DFT results

monoclinic GeLi2PbS3Se (Cm), neutral selenium-on-lead antisite defect, 32-atom simulation cell; HSE06; calculated maximum gap around the Fermi energy: 2.279 eV; calculated HOMO-LUMO gap: 2.279 eV
In4Ga3AlP8 (Pm); HSE06; calculated maximum gap around the Fermi energy: 1.800 eV; calculated HOMO-LUMO gap: 1.800 eV
monoclinic InLa2O6Sc (P2_1/c); DD-r²SCANH; calculated maximum gap around the Fermi energy: 6.163 eV; calculated HOMO-LUMO gap: 6.163 eV
alpha-Ga2O3 (R-3c), Cu substituting for Ga, 1 in 16; HSE06 (remark: doubtful); calculated maximum gap around the Fermi energy: 2.939 eV [observed: undoped Ga2O3 (α, corundum, R-3c): band gap 5.1 eV]
orthorhombic strontium yttrium oxide (Cmcm), substitutional barium impurity at the strontium site, substituted fraction x = 1/4; HSE12s; calculated maximum gap around the Fermi energy: 4.881 eV; calculated HOMO-LUMO gap: 4.881 eV [observed: undoped SrY2O4 (Pnma): band gap 6.1 eV (vacuum-ultraviolet reflectance)]
monoclinic PtSSe (C2/m); revPBE0; calculated maximum gap around the Fermi energy: 1.180 eV; calculated HOMO-LUMO gap: 1.180 eV
trigonal ordered Mg0.25Zn0.75Se0.5Te0.5 (P3m1), substitutional iron impurity at the zinc site (next to 1 Se and 3 Te), substituted fraction x = 1/12; HSE06 (remark: doubtful); calculated maximum gap around the Fermi energy: 1.599 eV
rhombohedral As2Cu3Fr3 (R-3m), neutral hydrogen in an interstitial position, 32-atom simulation cell; r2SCAN; calculated maximum gap around the Fermi energy: 0.751 eV; calculated HOMO-LUMO gap: 0.000 eV
monoclinic ordered In0.25Al0.75P (Pc); HSE06; calculated maximum gap around the Fermi energy: 2.537 eV; calculated HOMO-LUMO gap: 2.537 eV
cubic molybdenum dioxide (Fm-3m), substitutional phosphorus impurity at the oxygen site, substituted fraction x = 1/32; HSE06; calculated maximum gap around the Fermi energy: 2.035 eV; calculated HOMO-LUMO gap: 0.000 eV; net spin magnetisation per cell: 31 μ_B
orthorhombic AuCsPRb (Amm2), neutral gold vacancy, 32-atom simulation cell; HSE06; calculated maximum gap around the Fermi energy: 0.836 eV; calculated HOMO-LUMO gap: 0.085 eV; net spin magnetisation per cell: 1 μ_B; largest on-site spin moment: 0.360 μ_B
monoclinic Cd3SeTe2 (Cm), substitutional antimony impurity at the tellurium site (site 3 of 4), substituted fraction x = 1/12; HSE06; calculated maximum gap around the Fermi energy: 0.995 eV; calculated HOMO-LUMO gap: 0.000 eV